Within r²SCAN, Ca4Ga2Al (R-3m) is found to have a density of states within about 0.2 eV of the Fermi level of 0.467 states/eV per atom.
Within HSE06, the neutral ruthenium self-interstitial in Fr2KRuF6 (Fm-3m) (30-atom simulation cell) is found to have a net spin moment of the cell of 5 μB and a largest spin moment on one atom of 2.357 μB.
The (010) surface of marcasite-type cobalt diselenide (17.2 Å thick layer) was studied in HSE06, where its computed band gap equals 0.0 eV. In experiments on bulk CoSe2 (phase not stated), the band gap is 0 eV (a metal, no gap).
A neutral missing tellurium atom (site 5 of 5) in Ge3Sb2SeTe5 (Cm) (33-atom simulation cell) was studied in rVV10, where its density of states within about 0.4 eV of the Fermi level equals 0.431 states/eV per atom.
The neutral strontium self-interstitial in Sr2SnO4 (strontium orthostannate) (Pbam) (28-atom simulation cell) was studied in LDA (remark: doubtful), where its computed widest gap near the Fermi level equals 0.562 eV. Experimentally, undoped Sr2SnO4 (Cmce) has an optical gap of 4.6 eV (roughly, at an unstated temperature, by optical absorption).
Within r²SCAN, vanadium replacing niobium (7-fold site) in Nb3B4 (C2/m) (1 out of 15) is found to have a substitution energy of 0.2 eV.
Within HISS, Hf4Zr2AlAs2 (Amm2) is found to have a density of states within about 0.4 eV of the Fermi level of 0.241 states/eV per atom and an energy of mixing from Zr6AlAs2 and Hf6AlAs2 in the P-62m structure of 29.41 meV/atom.
Tin replacing silver in chalcopyrite silver gallium selenide (1 out of 8) was studied in r²SCAN, where its computed widest gap near the Fermi level equals 0.333 eV and its computed gap between filled and empty levels equals 0.000 eV. Experiment gives undoped AgGaSe2 (I-42d) a band gap of 1.83 eV (direct).
Within HSE06, the (010) surface of Nb5TiC6 (C2/m) (14.1 Å film) is found to have a density of states within about 0.2 eV of the Fermi level of 0.263 states/eV per atom.
P substituting for N (4-fold site) in SrHf2N3 (C2/m) (1 in 15) was studied in PBEsol, where its density of states within about 0.4 eV of the Fermi level equals 0.263 states/eV per atom.
A neutral missing scandium atom in ScPdNi4 (F-43m) (24-atom simulation cell) was studied in LDA, where its density of states within about 0.4 eV of the Fermi level equals 1.528 states/eV per atom.
Within r2SCAN+SOC, a neutral missing titanium atom (site 2 of 2) in Ti3NbGe8 (C222) (vs. pure elements, 24 atoms/cell) (remark: doubtful: it includes the strain energy of another functional's geometry) is found to have a formation energy of 3.3 eV.